{"compound": "rubidium auride (RbAu)", "space_group": "Pm-3m, no. 221", "experiment": "volume 34.41 Å³/atom (293 K, diffraction)", "method": "CHGNet 0.3.0 (machine-learned potential)", "average volume per atom [Å³/atom]": 37.2}
{"compound": "cubic strontium titanate", "space_group": "Pm-3m, no. 221", "system": "ε_biax = -1% in the (001) plane", "method": "SevenNet-l3i5+D3(BJ) (machine-learned potential)", "strain energy per atom [meV atom⁻¹]": 2.737, "average in-plane stress (σ_xx + σ_yy)/2 (tensile > 0) [GPa]": -3.717}
{"compound": "ordered W₀.₂₅Mo₀.₇₅", "space_group": "Pmma, no. 51", "system": "under uniaxial strain of +2.4% in the [001] direction", "method": "PBEsol", "DOS within ~0.2 eV of E_F [states/eV per atom]": 0.587, "strain energy per atom [meV atom⁻¹]": 8.390, "stress along the uniaxial loading direction (positive for tension) [GPa]": 7.879}
{"compound": "MoSSe", "space_group": "P6₃mc, no. 186", "system": "uniaxial strain ∥ [1-100]: +1.6%, transverse dimensions constant", "method": "PET-OMat-S+D3(BJ) (machine-learned potential)", "strain energy per atom [meV atom⁻¹]": 2.724, "stress along the uniaxial loading direction (positive for tension) [GPa]": 2.934}
{"compound": "titanium monosilicide (TiSi)", "space_group": "Cmmm, no. 65", "system": "under uniaxial strain of -1.6% in the [001] direction", "method": "LDA", "lowest ω_opt(Γ) (< 0 if imaginary) [cm-1]": 151.7}
{"compound": "lead titanium tin oxide (Pb₂TiSnO₆)", "space_group": "P4/mmm, no. 123", "method": "MACE-MPA-0 (machine-learned potential)", "remark": "without LO-TO splitting", "highest optical phonon frequency at Γ [cm-1]": 704}
{"compound": "AlB2-type ScB2", "space_group": "P6/mmm", "system": "at 3 GPa", "experiment": "ScB2 (P6/mmm) at ambient pressure: volume 10.08 Å³/atom (diffraction)", "method": "PBE", "average volume per atom [Å³/atom]": 9.9}
{"compound": "molybdenum ditelluride (MoTe₂)", "system": "two-dimensional structure, uniaxially strained in-plane by +0.8%, normal to a shortest lattice vector", "method": "PBEsol", "remark": "without LO-TO splitting", "highest optical phonon frequency at Γ [cm-1]": 295}
{"compound": "cadmium zinc tin oxide (CdZnSn₂O₆)", "space_group": "R3, no. 146", "method": "PBE", "hole eff. mass (directional harmonic avg.) [m₀]": 2.699}
{"compound": "hcp Ag", "space_group": "P63/mmc", "method": "AM05", "remark": "doubtful", "average Fermi velocity [10⁵ m/s]": 12.43}
{"compound": "sodium germanide (NaGe₅)", "space_group": "P-42₁m, no. 113", "system": "under uniaxial strain of -1% in the [110] direction", "method": "PBEsol", "remark": "doubtful", "strain energy per atom [meV atom⁻¹]": 0.918}
{"compound": "lead zirconium titanium oxide (Pb₃ZrTi₂O₉)", "space_group": "P4mm, no. 99", "method": "HSE06", "computed minimum direct energy gap [eV]": 3.351}
{"compound": "cadmium sulfide (CdS)", "space_group": "P6₃/mmc, no. 194", "experiment": "CdS (P63mc): band gap 2.4 eV (295 K)", "method": "PW91", "computed minimum direct energy gap [eV]": 0.508}
{"compound": "Cd₂AsCl", "space_group": "P3m1, no. 156", "method": "PBEsol", "formation energy per atom [eV/atom]": -0.33}
{"compound": "NiAs-type chromium monotelluride", "system": "ε_biax = -1.2% in the (11-20) plane", "experiment": "unstrained CrTe (hexagonal pyrrhotite structure, P63/mmc): saturation moment per atom 1.2 μB (0 K)", "method": "LDA", "total magnetic moment per atom [μB per atom]": 1.74}
{"compound": "Tl₃AsSe₂S", "space_group": "Cm, no. 8", "system": "under uniaxial strain of -1.6% in the [001] direction", "method": "PBE", "hole eff. mass (directional harmonic avg.) [m₀]": 0.456, "strain energy per atom [meV atom⁻¹]": 0.437, "stress along the uniaxial loading direction (positive for tension) [GPa]": -0.250}